First-principles data

Y<sub>2</sub>Cu<sub>6</sub>Al (space group P-3m1, no. 164) by r2SCAN+SOC => calculated band-gap energy 0.00 eV
Hf3AlN (space group Cmcm) by PET-OMAD-S (machine-learned potential) => V/N 16.4 Å^3/atom
IrCo<sub>2</sub>Al, film with its surfaces parallel to the (110) planes, about 7 Å thick, with Ga for the outermost Al by HSE => calculated band-gap energy 0.00 eV
NiSi2 (space group Fm-3m), Ru substituting for Si, 1 in 16 by rev-vdW-DF2 => density of states within about 0.4 eV of the Fermi energy 0.374 states/eV per atom
MgScInS<sub>4</sub> (space group Imma, no. 74), Sb<sub>S</sub> center (next to 1 In, 2 Mg and 1 Sc), 1 in 16 by GGA-PBEsol => energy of substitution 3.22 eV
Nb<sub>6</sub>PtAl (space group Pm-3, no. 200), Sn<sub>Al</sub> center, 1 in 4 by PBEsol+DMFT => highest long-lived on-site d-electron moment in the paramagnetic (PM) phase 0.191 Bohr magnetons, largest instantaneous d-shell moment m<sub>inst</sub> 1.749 Bohr magnetons
CaY<sub>5</sub>Ag<sub>3</sub> (space group Amm2, no. 38) by PET-OMat-S (machine-learned potential) => highest zone-center phonon frequency of the computed cell 202.2 cm⁻¹, mixing energy relative to Ca<sub>2</sub>Ag and Y<sub>2</sub>Ag in the P-62m structure 36.93 meV atom⁻¹
Ga<sub>2</sub>Al<sub>2</sub>NP<sub>3</sub> (space group P1, no. 1), neutral V<sub>Al</sub> center (next to 2 N), 32-atom cell, from the pure elements by PET-OMat-S (machine-learned potential) => E<sub>form</sub> 3.98 eV
RbK4F5 (space group C2/m), (100) surface, 11.0 Å film by DFT-LDA => valence band maximum below the vacuum level 5.47 eV
K2FeO6I (space group Fm-3m), neutral I vacancy, 40-atom cell by r²SCAN (remark: not the ground state; doubtful: the moment doesn't fit the electron count, so bands are partly filled on this k-mesh) => calculated gap between the highest occupied and lowest unoccupied levels 0.000 eV
calcite-type ferric borate (space group R-3c, no. 167) by GGA-PBEsol => max. atomic spin moment m<sub>s</sub> 3.805 Bohr magnetons; vs observed: ordered moment = 4.7 μB (for Fe, at 77 K)
LaAg<sub>2</sub>Sn<sub>2</sub> (space group I4/mmm, no. 139), (100) surface, 9.0 Å film by TM => E<sub>vac</sub> − E<sub>F</sub> 3.84 eV
Zr2BiAs (space group P63/mmc), Cd substituting for Bi, 1 in 8 by r2SCAN+SOC => energy of substitution 1.80 eV
Sc<sub>2</sub>C (discandium carbide) (space group R-3m, no. 166), neutral Sc<sub>i</sub> center, 36-atom cell, Sc-rich by GGA-PBEsol => E<sub>form</sub> 3.26 eV
WSSe (space group P-6m2) by GFN1-xTB (tight binding) (remark: doubtful: it relaxed to a cell whose proportions differ from the given one's by over 8%) => calculated maximum gap around the Fermi energy 1.255 eV, calculated gap between the highest occupied and lowest unoccupied levels 1.255 eV; vs observed: WSSe (P3m1): optical gap = 1.84 eV (film, 1 layer, photoluminescence band centre)
Co2Pd3Si10 (space group Immm) by r²SCAN => V/N 14.4 Å^3/atom
Rh2CuSi (space group Fm-3m), Ni substituting for Cu, 1 in 8 by r²SCAN => cell length a 5.839 Å, mean distance between the dopant and its 8 nearest neighbours 2.507 Å, relative change in mean atomic volume -0.042 %
Zn<sub>3</sub>Ga<sub>3</sub>Al (space group R-3, no. 148) by DFT-LDA => density of states within about 0.4 eV of the Fermi energy 0.300 states/eV per atom
Cu<sub>4</sub>Sn (space group P4/nbm, no. 125) by PET-OMAD-S (machine-learned potential) (remark: doubtful: the cell is unstable against strain in DFT) => second-order elastic constant C<sub>11</sub> 93.89 GPa, second-order elastic constant C<sub>12</sub> 165.4 GPa, second-order elastic constant C<sub>13</sub> 81.58 GPa, second-order elastic constant C<sub>33</sub> 180.9 GPa, second-order elastic constant C<sub>44</sub> 5.53 GPa
TiNbSi<sub>4</sub> (space group C2/m, no. 12), neutral V<sub>Ti</sub> center, 36-atom cell by r²SCAN => density of states within about 0.4 eV of the Fermi energy 0.301 states/eV per atom
BaPdGe<sub>2</sub> (space group R-3m, no. 166) by r²SCAN => formation enthalpy -0.67 eV atom⁻¹
InGa3N2As2 (space group Cm), (010) surface, 5.4 Å film by r²SCAN => mean nearest-neighbor separation 2.081 Å, film thickness t from the outermost nuclear positions 4.746 Å, separation of the closest pair of atoms 1.875 Å
MoCuAl2 (space group P4/mmm) by PET-OMat-S (machine-learned potential) => formation enthalpy -0.23 eV atom⁻¹
Fe<sub>4</sub>CoNi<sub>3</sub>B<sub>4</sub> (space group Amm2, no. 38), neutral Ni<sub>Fe</sub> center (next to 4 B, 1 Co, 3 Fe and 7 Ni), 36-atom cell, from the pure elements by r²SCAN => E<sub>form</sub> -0.12 eV